First-principles data

* AgAu4Pd (P-6m2): DFT-PBEsol calculated bandgap energy 0.0 eV
* Na2O6Si2Zn (Fdd2, no. 43), +1.5% [010] uniaxial strain: DFT-PBE a-axis length 7.196 angstrom, b lattice parameter 21.98 angstrom, lattice parameter c 7.494 angstrom, theoretical density 2.954 g/cm^3, average nearest-neighbour interatomic distance 1.785 angstrom, shortest Zn nearest-neighbour distance 1.963 angstrom; vs observed: Na2O6Si2Zn (Fdd2): a = 7.12, b = 21.503, c = 7.4 Å (diffraction, on the paper's own axes); unstrained Na2O6Si2Zn (zinc chkalovite, Fdd2): density 3.1 g/cm³
* O3PbTi (I4/mcm, no. 140): DFT-PBEsol average high-frequency dielectric constant 8.644, long-wavelength refractive index n_∞ averaged over polarisation directions 2.940; vs observed: O3PbTi (P4mm): electronic permittivity 6.25; O3PbTi (tetragonal, P4mm): refractive index 2.75 (at 589 nm)
* I-AuBr: PBE+D3(BJ) cell volume per atom 28 A^3/atom; vs observed: volume 27.85 Å³/atom (diffraction)
* CuInO2 (P4mm, no. 99), under 12 GPa pressure: DFT-PBE (remark: doubtful) relative change in volume ΔV/V_0 -14.38 %
* FeSb2 (Pnnm, no. 58), (010) plane strained biaxially by -2.25%: MACE-MPA-0 (machine-learned potential) strain energy 13.39 meV/atom, average in-plane normal stress (+ tensile, − compressive) -4.916 GPa
* Ba4NbS8Sb (C2/m, no. 12), -2.4% [010] uniaxial strain: DFT-PBE cell volume per atom 28 A^3/atom
* SrZrO3 (Amm2): rigid-ion Morse (force field) structural energy difference relative to the Pm-3m form 0.00 meV/atom